Computed values

MACE-MPA-0+D3(BJ) (machine-learned potential) predicts that InBiS3 (Cmc2_1) (remark: without LO-TO splitting) has a highest Γ-point phonon frequency of 308 cm-1.
MACE-MPA-0 (machine-learned potential) gives ScNiSn (F-43m) (remark: without LO-TO splitting) a highest Γ-point phonon frequency of 195 cm-1.
PBEsol gives KLaO2 (R3m) (remark: without LO-TO splitting) a highest Γ-point phonon frequency of 414 cm-1.
PBEsol predicts that Ba2Ag6AlGa3 (P-6m2) (remark: without LO-TO splitting) has a highest Γ-point phonon frequency of 255 cm-1.
PET-MAD-S 1.6 (machine-learned potential) predicts that Al4BAs5 (R3m) (remark: without LO-TO splitting) has a highest Γ-point phonon frequency of 618 cm-1.
PET-OMAD-S (machine-learned potential) gives Sn4S5 (I4/m) (+2.4% (110) biaxial strain, out-of-plane dimension fixed) (remark: without LO-TO splitting) a highest Γ-point phonon frequency of 195 cm-1.
PBEsol gives SnSi3 (C2/m) (remark: without LO-TO splitting) a highest Γ-point phonon frequency of 497 cm-1.
PBEsol predicts that CdLuAsS (R3m) (on the lattice of CdInAsS) (remark: without LO-TO splitting) has a highest Γ-point phonon frequency of 301 cm-1.
LDA gives HgGeS (P3m1) (+2.4% (0001) biaxial strain, out-of-plane dimension fixed) (remark: doubtful: it relaxed to a cell whose proportions differ from the given one's by over 8%; without LO-TO splitting) a highest Γ-point phonon frequency of 342 cm-1.
PBEsol predicts that CdHOBr (P6_3mc) (+4.5% biaxial strain parallel to (0001)) (remark: without LO-TO splitting) has a highest Γ-point phonon frequency of 3545 cm-1.
CHGNet 0.3.0 (machine-learned potential) predicts that Ti4Co7Ni (P2/m) (at 5 GPa) (remark: without LO-TO splitting) has a highest Γ-point phonon frequency of 348 cm-1.
GFN1-xTB (tight binding) gives InAl2As3 (Imm2) (-3.6% (001) biaxial strain, out-of-plane dimension fixed) (remark: without LO-TO splitting) a highest Γ-point phonon frequency of 446 cm-1.
r2SCAN gives RhCu5 (P4/mmm) (remark: without LO-TO splitting) a highest Γ-point phonon frequency of 256 cm-1.
r2SCAN+D4 predicts that antifluorite Li2O (+4.5% strain applied along the [001] axis) (remark: without LO-TO splitting) has a highest Γ-point phonon frequency of 552 cm-1. Measurements on unstrained Li2O (antifluorite, Fm-3m) find a highest zone-centre phonon of 520 cm⁻¹ (powder, Raman spectroscopy).
r2SCAN gives KCaAt3 (P6_3/mmc) (remark: without LO-TO splitting) a highest Γ-point phonon frequency of 227 cm-1.
PBEsol predicts that HgMoO4 (C2/c) (+2.4% strain applied along the [100] axis) (remark: without LO-TO splitting) has a highest Γ-point phonon frequency of 901 cm-1.
PBEsol predicts that rock-salt GaP (remark: without LO-TO splitting) has a highest Γ-point phonon frequency of 167 cm-1. In experiments on GaP (F-43m), the highest zone-centre phonon is 364.2 cm⁻¹ (far-infrared ellipsometry).
HSE06+D3(BJ) gives Y4Se3SCl4 (Fmm2) (+0.75% shear deformation between [100] and [001]) (remark: without LO-TO splitting) a highest Γ-point phonon frequency of 291 cm-1.
PET-OMAD-S (machine-learned potential) predicts that LaZnInGa2 (Imm2) (remark: without LO-TO splitting) has a highest Γ-point phonon frequency of 245 cm-1.
PBEsol gives AlB2-type MgB2 (P6/mmm) (remark: without LO-TO splitting) a highest Γ-point phonon frequency of 692 cm-1.
PET-OMat-S (machine-learned potential) predicts that CoB2O4 (C2/c) (remark: not the ground state; without LO-TO splitting) has a highest Γ-point phonon frequency of 1095 cm-1.
HSE06 gives MgYAuGa (F-43m) (remark: without LO-TO splitting) a highest Γ-point phonon frequency of 210 cm-1.
MACE-MPA-0 (machine-learned potential) predicts that TaMo5Rh2 (P-4m2) (remark: without LO-TO splitting) has a highest Γ-point phonon frequency of 215 cm-1.
rVV10 gives In4TeSe2S (Cm) (-3% biaxial strain parallel to (100)) (remark: without LO-TO splitting) a highest Γ-point phonon frequency of 261 cm-1.